Q: What does HSE06@PBE give for rhombohedral zinc silicon nitride (ZnSiN2) (R3m) (-3% (0001) biaxial strain)?
A: The calculated direct band gap is 2.408 eV.

Q: What does PET-OMAD-S (machine-learned potential) give for monoclinic ordered CdSe0.75S0.25 (Cm)?
A: The G_VRH is 14.75 GPa, the Hill Young's modulus E_H is 40.48 GPa, the ω_max(Γ) of the simulation cell is 257.4 cm^-1, the mixing energy relative to CdSe and CdS in the P63mc structure is 4.371 meV atom⁻¹, the ν (Hill average) is 0.372 and the longitudinal acoustic velocity (polycrystalline average) is 3.639 km/s.

Q: What does r2SCAN meta-GGA give for bcc lithium metal (-1.5% (111) biaxial strain)?
A: The resistivity–mean free path product in the basal plane is 9.485 10⁻¹⁶ Ω m², the ρλ along the c-axis is 9.606 10⁻¹⁶ Ω m², the E_strained − E_unstrained is 0.669 meV atom⁻¹ and the mean in-plane stress σ_∥ (positive = tensile) is -0.421 GPa.

Task: estimate the DFT (PBEsol) result for tetragonal NbSiAs (P4/nmm).
Answer: ρλ along the c-axis 61.93 10⁻¹⁶ Ω m²

Q: What does DFT (PBEsol) give for tetragonal AgLi (I41/amd) (in the unit cell of AgAl)?
A: The resistivity–mean free path product in the basal plane is 12.30 10⁻¹⁶ Ω m² and the ρλ along the c-axis is 8.456 10⁻¹⁶ Ω m².

Task: estimate the DFT (PBEsol) result for α-aluminium fluoride (R-3c) (at p = 5 GPa).
Answer: cell volume per atom 9.9 Å^3/atom
In the lab, AlF3 (R-3c) at ambient pressure shows a volume of 10.90 Å³/atom (diffraction).

Task: estimate the DFT (PBE) result for trigonal SrGaSiH (P3m1) (+1% (0001) biaxial strain).
Answer: CBM effective mass 0.26 m_0

Q: What does HSE06 hybrid DFT give for trigonal GaAl2N3 (P3m1)?
A: The calculated band-gap energy is 4.29 eV.
In the lab, GaAl2N3 (alloy, P63mc) shows a band gap of 4.87 eV (film, optical transmittance and reflectance).

Task: estimate the Stillinger-Weber (force field) result for zinc blende cadmium sulphide (F-43m) (+1% (111) biaxial strain).
Answer: E_strained − E_unstrained 2.111 meV atom⁻¹ and mean in-plane stress σ_∥ (positive = tensile) 1.342 GPa

Task: estimate the DFT (PBEsol) result for CsCl-type RhIn (Pm-3m) (remark: without LO-TO splitting).
Answer: top zone-centre optical mode 179 cm^-1

Q: What does DFT (PBE) give for tetragonal TiTa2Al (P4/mmm)?
A: The E_f is -0.06 eV atom⁻¹.

Q: What does WC give for tetragonal MoAl2 (P4/mmm)?
A: The cell volume per atom is 18.8 Å^3/atom.

Task: estimate the LDA (VWN) result for trigonal BaAlGeH (P3m1) (-1% (0001) biaxial strain).
Answer: CBM effective mass 0.26 m_0

Q: What does DFT (PBEsol) give for tetragonal Ti2AlCu (P4mm) (remark: without LO-TO splitting)?
A: The top zone-centre optical mode is 296 cm^-1.

Task: estimate the GW (G₀W₀@PBE) result for hexagonal diamond silicon (P63/mmc).
Answer: calculated direct band gap 1.649 eV
In the lab, Si (phase not stated) shows a smallest direct gap of 3.4 eV (4 K).

Q: What does PET-OMAD-S (machine-learned potential) give for C16 Al2Cu (at p = 6 GPa)?
A: The cell volume per atom is 13.7 Å^3/atom.
In experiments on Al2Cu (I4/mcm) at ambient pressure, the volume is 14.96 Å³/atom (diffraction).